First-principles data

Calculations on RuCoGeSi [No. 25] (keeping the CoNiGeSi lattice) with rev-vdW-DF2 (remark: doubtful: it relaxed to a cell whose proportions differ from the given one's by over 8%) yield a net magnetization of 0.0 μ_B/atom.

With PBE+D3(BJ), we obtain for ordered In0.25Ga0.75Se0.75S0.25 [No. 156] a mean atomic volume of 25 Å^3/atom.

Calculations on Cu5Mo2Ti3 [No. 156] with EAM (force field) yield an incompressibility of 107 GPa.

With PBEsol, we obtain for Hf2LaNaO6 [No. 123] (remark: doubtful) an electron band mass of 0.58 m0.

With r²SCAN+rVV10, we obtain for RuMo3CN3 [No. 156] a mean atomic volume of 10 Å^3/atom.

Calculations on LuAlO3 [No. 12] with MACE-MPA-0+D3(BJ) (machine-learned potential) yield a mean atomic volume of 13 Å^3/atom.

Calculations on L10 FeNi (under biaxial strain of +1% in the (110) plane) with PBEsol yield an out-of-plane strain normal to (110) of -1.315 %.

Calculations on ordered Sc0.6Al0.4N [No. 166] (under biaxial strain of -1% in the (11-20) plane) with SevenNet-0 (machine-learned potential) yield an energy difference ΔE with respect to the unstrained lattice of 2.814 meV per atom and an average in-plane stress (tensile positive) of -4.468 GPa.

Calculations on cubic CsPbCl3 [Pm-3m] with LDA yield a mean atomic volume of 33 Å^3/atom. When it is measured, the volume is 35.22 Å³/atom (diffraction).

With PET-OMat-S (machine-learned potential), we obtain for Al2InNP2 [No. 119] a Hill-averaged shear modulus GH of 43.82 GPa, an aggregate Young's modulus Y (VRH) of 113.4 GPa, a C11 of 164.3 GPa, a C12 of 52.78 GPa, a C13 of 72.14 GPa and a C33 of 109.7 GPa.

With SevenNet-0 (machine-learned potential), we obtain for AlCo2Ta [No. 123] an incompressibility of 186 GPa.

Calculations on Al2CS [No. 156] with PBE yield a lattice parameter a of 3.459 angstrom, a unit cell dimension c of 6.098 angstrom, a ρ of 2.576 g cm⁻³ and a nearest-neighbor distance averaged over all atoms of 2.048 angstrom.